Computed values

crystal & symmetry & case & experimental value & functional & remark & result \\
\hline
MgHgS2 & R3m & - & - & r2SCAN & - & theoretical band-gap energy 1.06 eV \\
bcc niobium & - & neutral V_{Nb}, 32-atom cell, from the pure elements & Nb (Im-3m): vacancy formation energy = 2.65 eV (by positron annihilation) & GFN1-xTB (tight binding) & - & defect formation energy 0.59 eV \\
ordered Hf0.5Ti0.5C & R-3m, rhombohedral & (10-10) surface plane, 4.6 Å film & - & LDA & - & vacuum work function 3.87 eV \\
ordered Sb2S1.5Se1.5 & P2/m, monoclinic & - & - & r²SCAN+D3(BJ) & - & electron effective mass m* 0.19 m0 \\
NaAg3Li4S4 & P-43m, cubic & - & - & PBE & - & polycrystalline longitudinal sound velocity 4.321 km s⁻¹; transverse acoustic velocity v_T in polycrystalline form 2.141 km s⁻¹; Debye characteristic temperature from elastic data 270.4 K \\
IrNiGe2 & P21/m, monoclinic & (010) surface plane, 3.6 Å film & - & r2SCAN & - & vacuum work function 4.79 eV \\
CeOS & P3m1, trigonal & neutral V_{Ce} (4-fold site), 36-atom cell, from the pure elements & - & r2SCAN & doubtful: it includes the strain energy of another functional's geometry & defect formation energy 8.27 eV \\
ordered GaTe0.5Se0.5 & P3m1, trigonal & - & - & PET-OMat-S+D3(BJ) (machine-learned potential) & - & lowest zone-center optical phonon frequency (negative if imaginary) 19.96 cm-1 \\
NaBiAsBr & R3m & sheet, 2 layers & - & PBE+D3(BJ) & - & mean nearest-neighbour distance 2.754 Å; vertical height h between the lowest and highest atoms 12.50 Å; mean spacing of neighbouring layers 7.637 Å \\
alpha-lithium metaborate & - & (010) surface plane, 4.4 Å film & bulk LiBO2 (P21/c): optical gap = 7.56 eV (vacuum-UV transmission cutoff) & AM05 & - & theoretical band-gap energy 5.66 eV \\
ordered W0.5Mo0.5Te2 & Pmn21, orthorhombic & - & - & PBE+D3(BJ) & - & mean atomic volume 24.6 Å³ per atom \\
Li2Mo6P3Cl3 & Pm, monoclinic & - & - & PET-MAD-S 1.6+D3(BJ) (machine-learned potential) & - & E_form -0.53 eV/atom \\
Ga3P2As & Imm2 & (100) surface, 3.9 Å film & - & PBEsol & - & mean nearest-neighbour distance 2.310 Å; distance between the top and bottom atomic planes of the slab 2.632 Å; smallest interatomic separation 2.286 Å \\
pyrite-type platinum diantimonide & Pa-3, cubic & (001) surface plane, 13.1 Å film & - & PBE & - & E_vac − E_CBM 4.53 eV \\
L10 iron platinum & P4/mmm, tetragonal & (110) surface plane, 7.6 Å film & - & LDA & - & net magnetic moment μ 1.62 μ_B/atom \\
HfWN2 & P-6m2, hexagonal & (11-20) surface plane, 5.8 Å film & - & LDA & - & mean nearest-neighbour distance 2.066 Å; distance between the top and bottom atomic planes of the slab 4.467 Å; smallest interatomic separation 1.982 Å \\
ordered Ge0.4Si0.6 & R3m, rhombohedral & neutral V_{Si} (site 6 of 6), 40-atom cell & - & PBE & - & mean outward relaxation of the nearest neighbours around the defect -0.110 Å; largest atomic shift in the host crystal 0.347 Å \\
ordered Zn0.25Cd0.75Se & I-42m, tetragonal & free-standing 2D crystal, 1 layer & - & PBE+D3(BJ) & - & electron effective mass m* 0.34 m0 \\
AuIn2Sn2 & Fmm2, orthorhombic & (010) surface plane, 4.9 Å film & - & PBEsol & - & theoretical band-gap energy 0.00 eV \\
antimony trisulfide & R-3m, rhombohedral & - & Sb2S3 (Pnma): volume = 24.36 Å³/atom (diffraction) & r²SCAN+D3(BJ) & - & mean atomic volume 24.2 Å³ per atom \\
kyanite (Al2SiO5) & P-1, triclinic & vanadium replacing Si (site 2 of 2), 1 in 4 & - & PBEsol & - & substitutional energy 2.42 eV \\
ordered PbS0.5Se0.5 & R-3m, rhombohedral & Bi_{Pb}, 1 in 14 & undoped PbS0.5Se0.5 (alloy, Fm-3m): band gap = 0.33 eV (300 K) & PBE & - & theoretical maximum gap around the Fermi energy 0.220 eV; theoretical gap between the highest occupied and lowest unoccupied levels 0.000 eV \\
ordered HgTe0.75Se0.25 & P-43m, cubic & - & - & Stillinger-Weber (force field) & - & transverse acoustic velocity v_T in polycrystalline form 1.368 km s⁻¹; Debye characteristic temperature from elastic data 143.8 K \\
Sc2Sb2SeTe5 & Cm & (010) surface, 8.0 Å film & - & HSE06 & doubtful: the step to a band edge, which was taken from another method's bands, may not hold here & theoretical smallest direct gap 0.743 eV \\
Ba2TiRuO6 & P4/mmm, tetragonal & - & - & r2SCAN & - & E_form -2.71 eV/atom \\
Pb4CdSTe4 & R3m & (11-20) surface, 6.6 Å film & - & LDA & - & theoretical band-gap energy 0.24 eV \\
Ta2O5 & Cmmm & (110) surface, 3.7 Å film & Ta2O5 (phase not stated): electron affinity = 3.3 eV & LDA & - & E_vac − E_CBM 4.24 eV \\
tetragonal SrZrO3 & I4/mcm & - & SrZrO3 (Pnma): formation enthalpy = -1767.3 kJ/mol (298 K) & PBE & doubtful: it includes the strain energy of another functional's geometry & E_form -3.28 eV/atom \\
Cd2Ni5Zn5 & P-3m1, trigonal & - & - & RPBE & - & theoretical band-gap energy 0.00 eV \\
Ti4MoAl3 & Cm, monoclinic & Nb_{Ti} (next to 6 Al and 8 Ti), under -3% of biaxial strain in the (100) plane (on the ordered crystal's own axes), 6.25% Nb & - & PBEsol & - & density of states within about 0.4 eV of the Fermi energy 0.907 states/eV per atom \\
4H-germanium & P63/mmc, hexagonal & neutral V_{Ge} (site 2 of 2), 32-atom cell, from the pure elements & - & r2SCAN & doubtful & defect formation energy 2.55 eV \\
ordered Sc0.5Al0.5N & Cm, monoclinic & Ge_{Al} (site 1 of 2), 1 in 9 & - & LDA & doubtful: it includes the strain energy of another functional's geometry & substitutional energy 3.19 eV \\